crystal	symmetry	system	method	remark	result	measured
chalcopyrite AlAgS2	No. 122	-	PBEsol	-	volume 20.7 Å³/atom	volume = 20.80 Å³/atom (diffraction)
cubic ZnHg3Te4	No. 215	I substituting for Te, 1 out of 16	SCAN	doubtful: it includes the strain energy of another functional's geometry	substitution energy 0.27 eV	-
orthorhombic ZrHf2C3	No. 71	-	PBEsol	-	volume 12.4 Å³/atom	-
cubic ZrCs2I6(111) surface	No. 225	13.3 Å thick	HSE06@PBE	-	ionization energy 6.22 eV	-
hexagonal WN	No. 187	-	PBEsol	-	density of states within about 0.2 eV of the Fermi level 0.494 states/eV per atom; mean Fermi velocity 7.261 10⁵ m/s	-
Ge2SSe	-	neutral S-site vacancy in a sheet, 36 atoms per supercell	LDA	doubtful	electron affinity 4.03 eV	-
monoclinic ZnCdMgO3(010) surface	No. 8	10.0 Å thick	PBE	-	calculated smallest direct gap 1.357 eV	-
rhombohedral Ti2CN	No. 166	neutral N-site vacancy, 28-atom supercell, referenced to the pure elements	LDA	doubtful: it includes the strain energy of another functional's geometry	defect formation energy 3.29 eV	-
trigonal PbSiGe2(11-20) surface	No. 156	10.4 Å thick	r²SCAN	doubtful: it includes the strain energy of another functional's geometry	surface energy 0.71 J/m2	-
zircon-type CrCaO4(110) surface	-	5.2 Å thick	WC	doubtful	calculated band gap 2.64 eV	-
orthorhombic Sn8PtPd	No. 21	-	PET-OMat-S (machine-learned potential)	-	energy of formation -0.26 eV/atom	-
alpha-quartz SiO2(0001) surface	No. 154	10.9 Å thick	HSE06@PBE	-	calculated band gap 5.66 eV	bulk SiO2 (quartz, P3121): band gap = 9.0 eV (approximate)
CuPd5P2As2	Fmm2	-	PBEsol	-	mean distance from Pd to its 6 nearest neighbours 2.546 Å	-
orthorhombic SnTiP2N6	No. 44	-	PBEsol	-	calculated band gap 0.79 eV	-
trigonal Nb2CN	No. 164	Bi substituting for Nb, doped at 1 in 18, biaxially strained by +2% in the (0001) plane	PBEsol	-	lattice constant a 3.073 Å; lattice constant c 5.421 Å; mean distance from the doped site to its 6 nearest neighbours 2.416 Å; change in volume per atom 0.981 %	-
monoclinic NiRuGeSi(001) surface	No. 4	9.5 Å thick	PBE	-	surface energy 1.53 J/m2	-
orthorhombic Sc2BiN3(010) surface	No. 71	9.6 Å thick	HSE06	-	ionization energy 4.07 eV	-
monoclinic In2Li2SeS3	No. 5	-	SCAN	-	calculated widest gap near the Fermi level 2.458 eV; calculated gap between filled and empty levels 2.458 eV	-
tetragonal BiSrS2F	No. 129	-	r2SCAN+D3(BJ)	-	lattice constant a 4.028 Å; lattice constant c 13.91 Å; density 5.586 g/cm³; mean distance to the nearest neighbour 2.555 Å; mean spacing of the layers 13.91 Å	a = 4.079, c = 13.814 Å (tetragonal LaOBiS2-type, powder, 300 K, synchrotron X-ray PDF refinement)
α-CoNaO2	-	neutral Co-site vacancy, 28 atoms per supercell	r²SCAN	-	net spin moment of the cell 3 μB; largest spin moment on one atom 0.352 μB	-
orthorhombic In3PAsSb(100) surface	No. 44	6.5 Å thick	HSE06	-	ionization energy 5.01 eV	-
corundum-type In2O3(0001) surface	-	7.3 Å thick	r2SCAN+D4	-	electron affinity 4.60 eV	In2O3 (Ia-3): electron affinity = 4.5 eV
Al	Fm-3m	(001) surface, 4.0 Å film	MACE-MPA-0 (machine-learned potential)	-	surface energy 0.92 J/m2	Al (Fm-3m): mean surface energy = 1.14 J/m² (in ultra high vacuum or helium)
orthorhombic LiC(010) surface	No. 71	7.2 Å thick	HSE06@PBE	-	calculated band gap 3.90 eV	-